First-principles data

DFT (PBE) run on rock-salt ScS [Fm-3m] finished: lattice constant a = 5.217 Å, density = 3.603 g/cm³, mean distance to the nearest neighbour = 2.608 Å, mean distance from Sc to its 6 nearest neighbours = 2.608 Å [lab value: a = 5.172 Å (300 K, powder X-ray diffraction), density 3.59 g/cm³ (pycnometry)]